Simulation summary

crystal	symmetry	system	experiment	functional	result
TaSe<sub>2</sub> (tantalum diselenide)	-	2D sheet, biaxial strain ε<sub>∥</sub> = -1%	-	r2SCAN meta-GGA	work function 5.51 eV
Cs2Pb2ClBr5	Fmm2	-1.6% biaxial strain in the (010) plane	-	DFT-LDA	effective mass of electrons 0.22 m_e
ScGaO3	R32	-	-	DFT-LDA	heat of formation -3.01 eV/atom
CuInO<sub>2</sub> (copper indium oxide)	P3m1	-	-	GGA-PBEsol	cell parameter a 3.434 Å; c lattice constant 5.342 Å; density ρ 6.403 g/cc; average nearest-neighbor distance ⟨d<sub>NN</sub>⟩ 2.059 Å; min. O–1NN distance 2.005 Å; longest O–X distance (X = first-shell neighbor) 2.186 Å
Ga2AlPAs2	C2	+1.5% biaxial strain in the (001) plane	-	GFN1-xTB (tight binding)	volume per atom 23.0 A^3/atom
rock-salt strontium telluride	-	(001) biaxial strain, ε<sub>∥</sub> = +3%, ε<sub>⊥</sub> = 0	unstrained SrTe (Fm-3m): smallest direct gap = 3.6 eV (optical spectroscopy)	GW (G₀W₀@PBE)	calculated E<sub>gap</sub> 2.98 eV
ruthenium cobalt nickel silicide RuCoNiSi<sub>6</sub>	P3m1	+1% [1-100] uniaxial strain	-	GGA-PBEsol	volume per atom 13.4 A^3/atom
indium gallium selenide InGaSe<sub>3</sub>	-	2D sheet, +2% in-plane uniaxial strain perpendicular to the shortest lattice vector	-	GGA-PBE	average nearest-neighbor distance ⟨d<sub>NN</sub>⟩ 2.526 Å; out-of-plane distance between the outermost atoms 6.507 Å; min. Ga–1NN distance 2.362 Å; longest Ga–X distance (X = first-shell neighbor) 2.573 Å; transverse in-plane strain ε<sub>trans</sub> -0.622 %
ordered AlAs<sub>0.5</sub>Sb<sub>0.5</sub>	P-4m2	-	-	HSE06 hybrid DFT	calculated E<sub>gap</sub> 1.43 eV
InS	-	sheet, on the lattice of InSe	-	PBE+D2	CBM depth below vacuum 4.71 eV
niobium ruthenium boride NbRuB	P-62m	-	-	GGA-PBEsol	volume per atom 12.0 A^3/atom
Ga3AlN4	Cm	-	-	GFN1-xTB (tight binding)	volume per atom 12.8 A^3/atom